{"compound": "RbCl5", "space_group": "Cm", "method": "r2SCAN+rVV10 shifted to the HSE06 gap", "refractive index at long wavelengths": 1.86, "electronic permittivity": 3.46, "refractive index at 589 nm": 1.94, "birefringence at long wavelengths": 0.623, "birefringence at 589 nm": 0.747, "Abbe number": 14}
{"compound": "triclinic F6SrV", "space_group": "P-1, No. 2", "method": "r2SCAN+U shifted to the HSE06 gap", "refractive index at long wavelengths": 1.61, "electronic permittivity": 2.60, "refractive index at 589 nm": 1.63, "birefringence at long wavelengths": 0.060, "birefringence at 589 nm": 0.064, "Abbe number": 42}
{"compound": "orthorhombic CuRhS4Si", "space_group": "Imma, No. 74", "method": "r2SCAN shifted to the HSE06 gap", "refractive index at long wavelengths": 3.19, "electronic permittivity": 10.2, "refractive index at 589 nm": 3.84, "birefringence at long wavelengths": 0.095, "birefringence at 589 nm": 0.366, "onset of direct absorption at 1 per μm [eV]": 1.89}
{"compound": "GdY3Fe4O12", "space_group": "Pm", "method": "r2SCAN+U shifted to the HSE06 gap", "refractive index at long wavelengths": 2.19, "electronic permittivity": 4.78, "refractive index at 589 nm": 2.27, "birefringence at long wavelengths": 0.045, "birefringence at 589 nm": 0.053, "Abbe number": 19}
{"compound": "cubic Ba2MgO6U", "space_group": "Fm-3m, No. 225", "method": "r2SCAN shifted to the HSE06 gap", "refractive index at long wavelengths": 1.99, "electronic permittivity": 3.96, "refractive index at 589 nm": 2.03, "Abbe number": 34, "onset of direct absorption at 1 per μm [eV]": 4.01, "calculated onset above band gap [eV]": 0.07}
{"compound": "monoclinic BiGaIn2S6", "space_group": "P2_1/m, No. 11", "method": "r2SCAN+rVV10 shifted to the HSE06 gap", "refractive index at long wavelengths": 2.70, "electronic permittivity": 7.30, "refractive index at 589 nm": 2.93, "birefringence at long wavelengths": 0.085, "birefringence at 589 nm": 0.103, "Abbe number": 9.0}
{"compound": "tetragonal AgTe2Y", "space_group": "P-42_1m, No. 113", "method": "r2SCAN+rVV10 shifted to the HSE06 gap", "refractive index at long wavelengths": 3.05, "electronic permittivity": 9.30, "refractive index at 589 nm": 3.72, "birefringence at long wavelengths": 0.096, "birefringence at 589 nm": 0.081, "onset of direct absorption at 1 per μm [eV]": 1.96}
{"compound": "monoclinic F5FrRb4", "space_group": "C2/m, No. 12", "method": "r2SCAN shifted to the HSE06 gap", "refractive index at long wavelengths": 1.47, "electronic permittivity": 2.17, "refractive index at 589 nm": 1.48, "birefringence at long wavelengths": 0.003, "birefringence at 589 nm": 0.003, "Abbe number": 84}
{"compound": "P-aurous bromide", "method": "r2SCAN+rVV10 shifted to the HSE06 gap", "refractive index at long wavelengths": 2.43, "electronic permittivity": 5.91, "refractive index at 589 nm": 2.60, "birefringence at long wavelengths": 0.081, "birefringence at 589 nm": 0.153, "onset of direct absorption at 1 per μm [eV]": 2.97}
{"compound": "monoclinic Nb2O7Sn2", "space_group": "C2/m, No. 12", "method": "r2SCAN shifted to the HSE06 gap", "refractive index at long wavelengths": 2.37, "electronic permittivity": 5.63, "refractive index at 589 nm": 2.52, "birefringence at long wavelengths": 0.111, "birefringence at 589 nm": 0.144, "onset of direct absorption at 1 per μm [eV]": 2.75}
{"compound": "P-copper tungsten sulfide", "method": "r2SCAN+rVV10 shifted to the HSE06 gap", "refractive index at long wavelengths": 2.57, "electronic permittivity": 6.61, "refractive index at 589 nm": 2.81, "birefringence at long wavelengths": 0.284, "birefringence at 589 nm": 0.362, "onset of direct absorption at 1 per μm [eV]": 2.76}
{"compound": "Sr2SnSe3F2", "space_group": "Pnma", "method": "r2SCAN shifted to the HSE06 gap", "refractive index at long wavelengths": 2.27, "electronic permittivity": 5.17, "refractive index at 589 nm": 2.43, "birefringence at long wavelengths": 0.144, "birefringence at 589 nm": 0.181, "onset of direct absorption at 1 per μm [eV]": 2.51}
{"compound": "monoclinic CrCsF6H2", "space_group": "C2/c, No. 15", "method": "r2SCAN+U+rVV10 shifted to the HSE06 gap", "refractive index at long wavelengths": 1.47, "electronic permittivity": 2.17, "refractive index at 589 nm": 1.48, "birefringence at long wavelengths": 0.051, "birefringence at 589 nm": 0.053, "Abbe number": 76}
{"compound": "trigonal BiI3 (bismuth(III) iodide)", "space_group": "P-31m, No. 162", "method": "r2SCAN+rVV10 shifted to the HSE06 gap", "refractive index at long wavelengths": 2.63, "electronic permittivity": 6.90, "refractive index at 589 nm": 2.95, "birefringence at long wavelengths": 0.064, "birefringence at 589 nm": 0.118, "Abbe number": 5.8, "experiment": "BiI3 (R-3): refractive index 3.13 (single crystal, at 1000 nm), electronic permittivity 7.1 (in the basal plane), size of the birefringence 0.22 (single crystal, at 1200 nm, 295 K, uniaxial negative)"}
{"compound": "orthorhombic MnO8TaV2", "space_group": "Cmmm, No. 65", "method": "r2SCAN+U shifted to the HSE06 gap", "refractive index at long wavelengths": 2.64, "electronic permittivity": 6.99, "refractive index at 589 nm": 3.05, "birefringence at long wavelengths": 0.249, "birefringence at 589 nm": 0.501, "onset of direct absorption at 1 per μm [eV]": 2.25}
{"compound": "rhombohedral AsMg3N", "space_group": "R-3c, No. 167", "method": "r2SCAN shifted to the HSE06 gap", "refractive index at long wavelengths": 2.88, "electronic permittivity": 8.28, "refractive index at 589 nm": 3.24, "birefringence at long wavelengths": 0.006, "birefringence at 589 nm": 0.009, "onset of direct absorption at 1 per μm [eV]": 2.33}